Simulation summary

When ordered Si0.5Ge0.25Sn0.25 (space group #115) is calculated with PBEsol, the Hill shear modulus is 45.62 GPa, the polycrystalline Young's modulus (Hill) is 112.3 GPa, the C11 is 136.4 GPa, the C12 is 23.86 GPa, the C13 is 47.50 GPa and the C33 is 115.8 GPa.
When Pt2Al3 (space group P-3m1) (+3% biaxial strain in the (0001) plane) is calculated with r2SCAN, the room-temperature resistivity is 7 μΩ cm.
We ran r2SCAN on TiNbMoRh (space group #216) and found that its formation energy per atom is -0.4 eV per atom.
We ran r2SCAN on alpha-GeTe (space group #160) (+1.2% (0001) biaxial strain) and found that its ε⊥ (normal to the (0001) plane) is -1.220 %.
When VSi3 (space group #139) is calculated with LDA, the electronic DOS in a window of about ±0.2 eV centered on the Fermi energy is 0.758 states/eV per atom.
We ran PET-OMAD-S (machine-learned potential) on B2 MgAg (at 10 gigapascals) and found that its bulk modulus is 114 GPa. Experiment gives MgAg (beta', Pm-3m) at ambient pressure a bulk modulus of 65.5 GPa (single crystal, 300 K, from single-crystal elastic constants).
We ran revPBE on antifluorite Li2S and found that its volume per atom is 16 Å³/atom. In experiments on it, the volume is 15.62 Å³/atom (diffraction).
We ran AM05 on MoP (space group #187) (+1.6% [0001] uniaxial strain, lateral dimensions fixed) and found that its electronic DOS in a window of about ±0.2 eV centered on the Fermi energy is 0.379 states/eV per atom, its average vF is 6.372 10⁵ m/s, its directionally averaged bare plasma frequency is 5.566 eV, its intraband plasma frequency ωp (E ∥ ab) is 5.231 eV, its ħω_p,c is 6.182 eV and its bulk resistivity × MFP, directional mean is 11.06 10⁻¹⁶ Ω m².